DFT results

We ran DFT (r2SCAN) on K8(H6TeO6)(P8O24)·2H2O (space group P-1) and found that its EFG V_zz (Te) is -4.54 ×10²¹ V/m² and its electric field gradient asymmetry η at the tellurium nucleus is 0.74.
When BaMg2Al2N4 (space group Cm) is calculated with DFT (r2SCAN), the EFG V_zz (Ba) is 5.23 ×10²¹ V/m², the electric field gradient asymmetry η at the barium nucleus is 0.46, the absolute value of the nuclear quadrupole coupling constant of barium is 29.8 MHz and the Ba NQR frequency ν_NQR (highest line) is 15.4 MHz.
When Ba2MgZn3Al4 (space group P-4m2) is calculated with DFT (r2SCAN), the EFG V_zz (Ba) is 4.57 ×10²¹ V/m², the electric field gradient asymmetry η at the barium nucleus is 0.36, the absolute value of the nuclear quadrupole coupling constant of barium is 26.1 MHz, the Ba NQR frequency ν_NQR (highest line) is 13.3 MHz, the EFG V_zz (Mg) is -0.87 ×10²¹ V/m² and the electric field gradient asymmetry η at the magnesium nucleus is 0.00.
We ran DFT (r2SCAN) on KSn (space group I4_1/acd) and found that its EFG V_zz (Sn) is -5.48 ×10²¹ V/m² and its electric field gradient asymmetry η at the tin nucleus is 0.72.
We ran DFT (r2SCAN) on BaCrO4 (space group P21/c) and found that its EFG V_zz (Ba) is 7.77 ×10²¹ V/m², its electric field gradient asymmetry η at the barium nucleus is 0.22, its absolute value of the nuclear quadrupole coupling constant of barium is 44.3 MHz, its Ba NQR frequency ν_NQR (highest line) is 22.3 MHz, its EFG V_zz (Cr) is -1.51 ×10²¹ V/m² and its electric field gradient asymmetry η at the chromium nucleus is 0.79. In experiments on BaCrO4 (Pnma), the field gradient asymmetry is 0.16 (for Cr, at room temperature, by nuclear magnetic resonance, on a powder).
We ran r2SCAN+U on Sr2FeO4 (space group P2_1/c) and found that its EFG V_zz (Fe) is 2.85 ×10²¹ V/m² and its electric field gradient asymmetry η at the iron nucleus is 0.15.
We ran DFT (r2SCAN) on CaGa2O4 (space group Ama2) and found that its EFG V_zz (Ca) is 2.53 ×10²¹ V/m², its electric field gradient asymmetry η at the calcium nucleus is 0.44, its absolute value of the nuclear quadrupole coupling constant of calcium is 2.50 MHz, its Ca NQR frequency ν_NQR (highest line) is 0.525 MHz, its EFG V_zz (Ga) is -3.86 ×10²¹ V/m² and its electric field gradient asymmetry η at the gallium nucleus is 0.85.
We ran DFT (r2SCAN) on Sr2Zn2Si3 (space group Cmcm) and found that its EFG V_zz (Zn) is 2.80 ×10²¹ V/m², its electric field gradient asymmetry η at the zinc nucleus is 0.80, its absolute value of the nuclear quadrupole coupling constant of zinc is 8.27 MHz and its Zn NQR frequency ν_NQR (highest line) is 2.26 MHz.
When TlScVCl6 (space group P-31c) is calculated with r2SCAN+U+rVV10, the EFG V_zz (Tl) is -6.33 ×10²¹ V/m², the electric field gradient asymmetry η at the thallium nucleus is 0.00, the EFG V_zz (Sc) is 0.029 ×10²¹ V/m², the electric field gradient asymmetry η at the scandium nucleus is 0.00, the absolute value of the nuclear quadrupole coupling constant of scandium is 0.153 MHz and the Sc NQR frequency ν_NQR (highest line) is 0.033 MHz.
When Mg14ZnAl (space group Amm2) is calculated with DFT (r2SCAN), the EFG V_zz (Zn) is 0.73 ×10²¹ V/m², the electric field gradient asymmetry η at the zinc nucleus is 0.68, the absolute value of the nuclear quadrupole coupling constant of zinc is 2.16 MHz, the Zn NQR frequency ν_NQR (highest line) is 0.602 MHz, the EFG V_zz (Al) is 0.98 ×10²¹ V/m² and the electric field gradient asymmetry η at the aluminum nucleus is 0.22.
When SrRh (space group P6_3/mmc) is calculated with DFT (r2SCAN), the EFG V_zz (Sr) is 5.48 ×10²¹ V/m², the electric field gradient asymmetry η at the strontium nucleus is 0.00, the absolute value of the nuclear quadrupole coupling constant of strontium is 40.4 MHz, the Sr NQR frequency ν_NQR (highest line) is 6.74 MHz, the EFG V_zz (Rh) is 12.2 ×10²¹ V/m² and the electric field gradient asymmetry η at the rhodium nucleus is 0.00.
When VPd2Cu2 (space group C2/m) is calculated with DFT (r2SCAN), the EFG V_zz (V) is -2.69 ×10²¹ V/m², the electric field gradient asymmetry η at the vanadium nucleus is 0.58, the absolute value of the nuclear quadrupole coupling constant of vanadium is 3.39 MHz, the V NQR frequency ν_NQR (highest line) is 0.701 MHz, the EFG V_zz (Pd) is -5.08 ×10²¹ V/m² and the electric field gradient asymmetry η at the palladium nucleus is 0.07.
When ZnCo4S8 (space group F-43m) is calculated with DFT (r2SCAN), the EFG V_zz (Zn) is 0.00 ×10²¹ V/m², the EFG V_zz (Co) is -1.70 ×10²¹ V/m², the electric field gradient asymmetry η at the cobalt nucleus is 0.00, the absolute value of the nuclear quadrupole coupling constant of cobalt is 17.2 MHz and the Co NQR frequency ν_NQR (highest line) is 3.69 MHz.
When Sr2HfRuO6 (space group Fm-3m) is calculated with DFT (r2SCAN), the EFG V_zz (Sr) is 0.00 ×10²¹ V/m², the EFG V_zz (Hf) is 0.00 ×10²¹ V/m², the EFG V_zz (Ru) is 0.00 ×10²¹ V/m², the EFG V_zz (O) is 4.59 ×10²¹ V/m², the electric field gradient asymmetry η at the oxygen nucleus is 0.00 and the absolute value of the nuclear quadrupole coupling constant of oxygen is 2.84 MHz.
When SrPt5As2 (space group Immm) is calculated with DFT (r2SCAN), the EFG V_zz (Sr) is 4.70 ×10²¹ V/m², the electric field gradient asymmetry η at the strontium nucleus is 0.32, the absolute value of the nuclear quadrupole coupling constant of strontium is 34.7 MHz, the Sr NQR frequency ν_NQR (highest line) is 5.73 MHz, the EFG V_zz (As) is 12.3 ×10²¹ V/m² and the electric field gradient asymmetry η at the arsenic nucleus is 0.17.
When La5Rh2In2 (space group Cmce) is calculated with DFT (r2SCAN), the EFG V_zz (Rh) is -16.2 ×10²¹ V/m², the electric field gradient asymmetry η at the rhodium nucleus is 0.61, the EFG V_zz (In) is 15.1 ×10²¹ V/m², the electric field gradient asymmetry η at the indium nucleus is 0.28, the absolute value of the nuclear quadrupole coupling constant of indium is 281 MHz and the In NQR frequency ν_NQR (highest line) is 46.6 MHz.
When BaAg2F8 (space group I422) is calculated with DFT (r2SCAN), the EFG V_zz (F) is 21.2 ×10²¹ V/m² and the electric field gradient asymmetry η at the fluorine nucleus is 0.03.
We ran r2SCAN+rVV10 on In4Sn3Bi2 (space group C2/m) and found that its EFG V_zz (Bi) is -10.9 ×10²¹ V/m², its electric field gradient asymmetry η at the bismuth nucleus is 0.08, its absolute value of the nuclear quadrupole coupling constant of bismuth is 111 MHz and its Bi NQR frequency ν_NQR (highest line) is 18.5 MHz.
When Ba3SiS5 (space group I4/mcm) is calculated with r2SCAN+rVV10, the EFG V_zz (Si) is -0.55 ×10²¹ V/m² and the electric field gradient asymmetry η at the silicon nucleus is 0.00.
We ran DFT (r2SCAN) on Ta5Zn (space group Cmmm) and found that its EFG V_zz (Zn) is -0.65 ×10²¹ V/m², its electric field gradient asymmetry η at the zinc nucleus is 0.79, its absolute value of the nuclear quadrupole coupling constant of zinc is 1.91 MHz and its Zn NQR frequency ν_NQR (highest line) is 0.524 MHz.
When K5BaH7 (space group Cmcm) is calculated with DFT (r2SCAN), the EFG V_zz (Ba) is -8.43 ×10²¹ V/m², the electric field gradient asymmetry η at the barium nucleus is 0.23, the absolute value of the nuclear quadrupole coupling constant of barium is 48.1 MHz and the Ba NQR frequency ν_NQR (highest line) is 24.3 MHz.
We ran DFT (r2SCAN) on Ta2Mn (space group Cmcm) and found that its EFG V_zz (Mn) is 1.13 ×10²¹ V/m², its electric field gradient asymmetry η at the manganese nucleus is 0.55, its absolute value of the nuclear quadrupole coupling constant of manganese is 9.06 MHz and its Mn NQR frequency ν_NQR (highest line) is 2.58 MHz.
When YPS (space group Pnma) is calculated with DFT (r2SCAN), the EFG V_zz (P) is -11.1 ×10²¹ V/m² and the electric field gradient asymmetry η at the phosphorus nucleus is 0.60.
We ran DFT (r2SCAN) on Sr2Au3Sb (space group Fmmm) and found that its EFG V_zz (Sb) is -18.1 ×10²¹ V/m², its electric field gradient asymmetry η at the antimony nucleus is 0.03, its absolute value of the nuclear quadrupole coupling constant of antimony is 238 MHz and its Sb NQR frequency ν_NQR (highest line) is 71.4 MHz.